DFT results

Crystal	Symmetry	Theory	Result	measured
Zn$_2$InGaTe$_4$	Ama2	r2SCAN+rVV10	volumetric mass density 5.63 g cm⁻³; energy above the convex hull of competing phases 117 meV per atom; energy of cohesion 2.75 eV/atom	-
Sb2O3	Pnma	PBE	atomic volume 20.6 Å³/atom	Sb2O3 (Fd-3m): volume 17.10 Å³/atom (diffraction)